First-principles data

| crystal | symmetry | system | method | result | observed |
|---|---|---|---|---|---|
| Cs2AcBr5 | Pnma | - | HSEsol | cell volume per atom 39.0 A^3/atom | - |
| Al2Se3 | Cc | - | HSE06 hybrid DFT | computed E_g^dir 2.95 eV | band gap = 3.1 eV (α, monoclinic) |
| CaAcF5 | I41md | - | r2SCAN meta-GGA | crystal density 6.25 g cm⁻³; cohesive energy per atom 5.77 eV per atom | - |
| Cs2KAs | P63/mmc | - | r2SCAN+rVV10 | magnetization M 0.00 μB per atom | - |
| Cs2Mg(TeO3)2 | P-3m1 | - | r2SCAN+rVV10 | magnetization M 0.00 μB per atom | - |
| Ca2Sc5O9 | C2/m | - | DFT (PBE) | crystal density 3.88 g cm⁻³; decomposition energy ΔE_d (compound minus competing phases) -1 meV atom⁻¹; cohesive energy per atom 6.61 eV per atom; N(E_F) 0.08 per eV per atom | - |
| Cu2ZrCl6 | R-3 | - | HSE06+D3 | ΔH_f -1.39 eV per atom | - |
| Nb4Ni2N | Fd-3m | - | r2SCAN meta-GGA | crystal density 8.59 g cm⁻³; decomposition energy ΔE_d (compound minus competing phases) -69 meV atom⁻¹; cohesive energy per atom 6.33 eV per atom; N(E_F) 0.58 per eV per atom | - |
| TbCuZn | Imm2 | - | DFT (PBE) | ΔH_f -0.33 eV per atom | - |
| CaNiRh | P4_122 | - | r2SCAN meta-GGA | computed band gap 0.00 eV | - |
| La2Mn2O2S3 | I-4m2 | transition: Néel | r2SCAN fit to orders | Néel temperature in the mean-field approximation from a fit to the energies of magnetic configurations 448 K; Curie–Weiss temperature Θ_CW from exchange parameters fitted to magnetic orderings -896 K; width of the magnon spectrum from mapping the energies of magnetic orders onto a spin model 68 meV | - |
| La5Sb3 | P6_3/mcm | - | DFT (PBE) | magnetization M 0.00 μB per atom | - |
| Cs3PO3S | P2_1/m | - | G0W0@r2SCAN, before the exciton | computed G0W0 band gap without excitonic effects 6.29 eV | - |
| BaSrTe4 | P4/nbm | - | DFT (PBE) | ΔH_f -1.17 eV per atom | - |
| LiGaSe2 | I-42d | - | rev-vdW-DF2 | ΔH_f -0.90 eV per atom | - |
| Rb2LiFeF6 | P4/mmm | - | HSE06 hybrid DFT | spin-alignment-induced bandgap narrowing in HSE06 0.61 eV; E_g (HSE06, FM) 2.63 eV | - |
| SrCuScS3 | Cmcm | - | HSE06 hybrid DFT | computed band gap 1.87 eV | band gap = 2.24 eV (powder, diffuse reflectance) |
| BaLaCo2O6 | P4_2/mmc | - | r2SCAN meta-GGA | ΔH_f -2.24 eV per atom | - |
| Mo3Te4 | R-3 | - | r2SCAN meta-GGA | cell volume per atom 26.4 A^3/atom | volume = 24.94 Å³/atom (293 K, diffraction) |
| Mg2FeH4 | Cmcm | - | HSE06 hybrid DFT | computed band gap 1.89 eV | - |
| NiAl(BO3)2 | P-1 | - | r2SCAN+U | shear modulus 118 GPa; modulus of elasticity 292 GPa | - |
| Sr2BiRuO6 | P2_1/c | - | r2SCAN meta-GGA | magnetization M 0.00 μB per atom | - |
| YFe | I41/amd | - | r2SCAN meta-GGA | ΔH_f 0.12 eV per atom | - |
| NaP2N3F2 | Cm | - | an optimally tuned hybrid (PBE-based) | computed smallest vertical gap minus fundamental gap at the optimally tuned hybrid level 0.43 eV; optimally tuned short-range exact-exchange fraction 31.2 %; spread Ω of the Wannier function used in the optimal tuning 2.05 Å² | - |
| CsTi2OTe2 | P4/mmm | - | r2SCAN meta-GGA | ΔH_f -1.69 eV per atom | - |
| ScTiGe | P4/nmm | - | DFT (PBE) | magnetization M 0.00 μB per atom | - |
| LiMn2AsO6 | R3 | element: Li | r2SCAN+U | average lithium binding energy E_b 4.08 eV per atom; average potential vs. Li metal for complete Li removal 4.08 V; Li-induced volumetric strain with respect to the empty framework 5.3 %; decomposition energy after full lithium extraction (negative if stable) 78 meV atom⁻¹; mean Li extraction potential from full to zero Li content 4.08 V | - |
| Hg2As3I | C2/c | - | r2SCAN+D4 | magnetization M 0.00 μB per atom | - |
| Sc6Be7Si5 | P-62m | - | DFT (PBE) | ΔH_f -0.51 eV per atom | - |
| CsCrH2F2 | R3m | - | r2SCAN+rVV10 | computed E_g^dir 2.45 eV | - |
| Li2IrGa | F-43m | - | r2SCAN meta-GGA | crystal density 8.74 g cm⁻³; cohesive energy per atom 3.73 eV per atom; N(E_F) 0.27 per eV per atom | - |
| quaternary Heusler MnFeCoSi | - | - | r2SCAN meta-GGA | crystal density 7.63 g cm⁻³; decomposition energy ΔE_d (compound minus competing phases) 71 meV atom⁻¹; cohesive energy per atom 4.63 eV per atom; N(E_F) 0.30 per eV per atom | - |